Computed values

Within r²SCAN, tetragonal WZrO₅ (I4mm, no. 107) (external pressure of 20 GPa) is found to have a theoretical band gap of 2.07 eV.
tetragonal HfAl₂PbO₆ (P4/mmm, no. 123) was studied in WC (remark: doubtful: it includes the strain energy of another functional's geometry), where its energy of formation equals -2.55 eV/atom.
tetragonal AlGa₂InP₄ (P-4m2, no. 115) (+4.5% strain along the [001] axis, no transverse cell relaxation) was studied in GGA-PBEsol (remark: doubtful), where its static permittivity equals 13.5.
trigonal CdGeNSb (P3m1, no. 156) (constrained to the CdTiNSb lattice) was studied in PET-OMat-S (machine-learned potential) (remark: without LO-TO splitting), where its top optical phonon equals 626 cm-1.
Within LAK, orthorhombic Ag₂AuCo (Pmm2, no. 25) is found to have a density of states within about 0.2 eV of the Fermi level of 0.750 states/eV per atom, a spin polarisation near the Fermi level of -68.43 % and a largest spin moment on one atom of 2.116 μB.
rock salt caesium fluoride (Fm-3m, no. 225) was studied in r²SCAN (remark: without LO-TO splitting), where its top optical phonon equals 124 cm-1. Measurements on CsF (Fm-3m) find a highest zone-centre phonon of 127 cm⁻¹ (film, far-infrared transmission).
Within GGA-PBEsol, trigonal SnZnCu₂O₄ (P-3m1, no. 164) (under biaxial strain of -2.4% in the (0001) plane) is found to have a volume of 12.7 Å³/atom.
Within GGA-PBE, trigonal GaInNSb (P3m1, no. 156) (under biaxial strain of +2% in the (0001) plane) (remark: doubtful) is found to have a mean Fermi velocity of 4.196 10⁵ m/s and an energy relative to the unstrained cell of 6.931 meV/atom.
HfW2MoN4 (P-3m1) (+1.2% biaxial strain in the (11-20) plane) was studied in GGA-PBEsol, where its volume equals 10.4 Å³/atom.
Within r²SCAN, TiLi2Al (Fm-3m) is found to have a lowest optical phonon at the zone centre (negative if imaginary) of 241.5 cm⁻¹.
hexagonal SiC (carborundum) (P-6m2, no. 187) was studied in PBE+D4, where its volume equals 8.8 Å³/atom. In experiments on SiC (R3m), the volume is 10.33 Å³/atom (diffraction).
Within rev-vdW-DF2, Sn2Ge3Se5 (C2/m) (-2% biaxial strain in the (001) plane) is found to have a volume of 24.6 Å³/atom.